Within PBE+D3(BJ), monoclinic Nb3MoS4Se4 in Pm, no. 6 is found to have a Nb-site bond length averaged over the 6 nearest neighbours of 2.522 angstrom.
Within PET-MAD-S 1.6 (machine-learned potential), tetragonal GaSc4N5 in I4/m, no. 87 is found to have a lowest Γ-point phonon frequency excluding acoustic modes (imaginary reported as negative) of 71.64 cm^-1.
Within vdW-DF-cx, O1-CoO2 in P-3m1 (remark: without LO-TO splitting) is found to have an ω_max(Γ) of 567 cm^-1.
spinel manganous ferrite in Fd-3m, no. 227 was studied in DFT-PBEsol, where its atomic volume equals 10 Å3/atom. Measurements on it find a volume of 10.96 Å³/atom (diffraction).
Within GW (G0W0 from PBEsol), w-boron monoarsenide is found to have a theoretical E_gap of 1.7 eV. As measured, BAs (cubic (zinc blende), F-43m) has a band gap of 1.82 eV (single crystal, 300 K, UV-visible absorption).
Within DFT-PBEsol, niccolite (nickel monoarsenide) ((10-10) biaxial strain, ε = +1%) is found to have a lattice constant c of 4.992 angstrom, a density ρ of 7.925 g/cm^3, a mean nearest-neighbour distance of 2.420 angstrom, a smallest first-neighbour distance of arsenic of 2.420 angstrom, a longest As–neighbour distance in the first coordination sphere of 2.426 angstrom and an out-of-plane strain normal to (10-10) of -1.184 %. In experiments on unstrained NiAs (NiAs type, P63/mmc), a = 3.61, c = 5.02 Å and the density is 7.77 g/cm³ (X-ray density).
Within DFT-PBEsol, rhombohedral Fe2Co2Ni in R3m, no. 160 (remark: doubtful) is found to have a density of states N(E) averaged over approximately E_F ± 0.2 eV of 1.084 states/eV per atom.
monoclinic Cd2Mn3O8 in C2/m, no. 12 ((010) biaxial strain, ε = -3%) was studied in DFT (LDA), where its net magnetic moment μ equals 0.7 Bohr magnetons per atom.
monoclinic HfZr5N6 in Cm, no. 8 was studied in DFT-r2SCAN, where its density of states N(E) averaged over approximately E_F ± 0.4 eV equals 0.243 states/eV per atom.
tetragonal In2AsSb in P-4m2, no. 115 (under 1.5 GPa pressure) was studied in DFT-HSE06, where its theoretical E_gap equals 0.0 eV. Experimentally, InAs0.50Sb0.50 (alloy, zinc blende, F-43m) has a band gap of 0.11 eV (film, 5 K, magneto-infrared transmission).
marcasite-type RuAs2 in Pnnm (-1.5% uniaxial strain along [010]) was studied in DFT-PBE, where its electron effective mass equals 0.72 mₑ.
MnFeCo6 in P4/mmm was studied in optB86b-vdW, where its atomic volume equals 11 Å3/atom.
Within DFT-PBE, rock-salt hafnium(IV) carbide in Fm-3m, no. 225 is found to have an atomic volume of 13 Å3/atom.
tetragonal CaMgNCl in I-4m2, no. 119 was studied in WC, where its hole effective mass (harmonic mean over directions) equals 1.124 mₑ.
orthorhombic In4PAs3 in Pmm2, no. 25 was studied in PET-MAD-S 1.6 (machine-learned potential), where its compression modulus equals 58 GPa.
AlB4Sb5 in R3m was studied in PET-MAD-S 1.6 (machine-learned potential), where its G_Hill equals 57.27 GPa, its isotropic Young's modulus in the Voigt–Reuss–Hill (VRH) scheme equals 140.6 GPa, its elastic constant C11 equals 160.8 GPa, its elastic constant C12 equals 37.71 GPa, its elastic constant C13 equals 44.87 GPa and its elastic constant C33 equals 202.2 GPa.
Within DFT-PBEsol, rhombohedral Li2Mg4CoAu in R-3m, no. 166 (+2.4% [0001] uniaxial strain) is found to have a theoretical E_gap of 0.0 eV.
Within rigid-ion Morse (force field), tetragonal calcium titanium trioxide ((001) biaxial strain, ε = +2.4%) is found to have a strain-induced change in total energy of 10.46 meV atom⁻¹ and a mean biaxial stress (tension positive) of 5.963 GPa.
WFeCo3Cu3 in P-4m2 was studied in EAM (force field), where its atomic volume equals 12 Å3/atom.
Ba2SbI in P4/mmm (+1.6% biaxial strain in the (001) plane) was studied in DFT-PBE, where its out-of-plane strain normal to (001) equals -0.249 %.
Within HSE03, monoclinic HfZr3O8 in C2/m, no. 12 is found to have a theoretical E_gap of 4.9 eV.
monoclinic SnMgSi2O6 in C2/c, no. 15 was studied in DFT-r2SCAN, where its atomic volume equals 13 Å3/atom.
Within DFT (LDA), cubic Sn5Ge3 in P-43m, no. 215 ((001) biaxial strain, ε = +2.4%) is found to have a density of states N(E) averaged over approximately E_F ± 0.2 eV of 0.075 states/eV per atom, a strain-induced change in total energy of 7.782 meV atom⁻¹ and a mean biaxial stress (tension positive) of 1.809 GPa.
Within r2SCAN+D3(BJ), cubic CaSrSn2O6 in Fm-3m, no. 225 (remark: doubtful: it includes the strain energy of another functional's geometry) is found to have a ΔE (vs. P4/mmm phase) of 1.46 meV atom⁻¹.